Simulation summary

Measurements on LaS (Fm-3m) find a bulk modulus of 89 GPa. With r2SCAN+D3, we obtain for NaCl-type LaS a compression modulus of 88 GPa. Calculations on LiCrGe2O6 pyroxene with HSE06+D3 yield a compression modulus of 116 GPa. In the lab, Ca2N (R-3m) shows a bulk modulus of 45 GPa (synchrotron powder XRD in a diamond-anvil cell at room temperature). With HSEsol, we obtain for Ca2N in R-3m a compression modulus of 38 GPa. Measurements on KCN (cubic, Fm-3m) find a bulk modulus of 14.3 GPa (single crystal, 298 K, derived from single-crystal elastic constants). Calculations on KCN in Pmmn with PBE+D3, Reuss's bound, as under hydrostatic pressure yield a compression modulus of 16 GPa. Measurements on LiI (Fm-3m) find a bulk modulus of 17.1 GPa (NaCl structure, 298 K, adiabatic). Calculations on LiI in Fm-3m with HSE06+D3 yield a compression modulus of 26 GPa. Experimentally, PbCrO4 (P21/c) has a bulk modulus of 57 GPa (powder, 295 K, X-ray diffraction in a diamond cell). Calculations on crocoite (PbCrO4) with PBE+D3 (remark: D3 may have made this false) yield a compression modulus of 42 GPa. When Ti (P63/mmc) is measured, the bulk modulus is 108.4 GPa (α (hcp), 293 K). Calculations on alpha-Ti in P63/mmc with BLYP yield a compression modulus of 106 GPa. As measured, RbCl (Fm-3m) has a bulk modulus of 16.3 GPa (rock salt, 298 K, adiabatic, from single-crystal elastic constants, ultrasonic pulse). Calculations on rock-salt RbCl with r2SCANh yield a compression modulus of 17 GPa. In the lab, TiAl (γ, P4/mmm) shows a bulk modulus of 111 GPa. With LAK, we obtain for L10 TiAl a compression modulus of 117 GPa. As measured, ScAl3 (Pm-3m) has a bulk modulus of 99 GPa (L1_2, 298 K). Calculations on L12 ScAl3 with PBE0 yield a compression modulus of 94 GPa. With hybrid DFT (HSE06), we obtain for cubic Cs2KMnF6 in #225 a compression modulus of 34 GPa. Calculations on orthorhombic SmScO3 in #62 with DFT (PBE) yield a compression modulus of 161 GPa.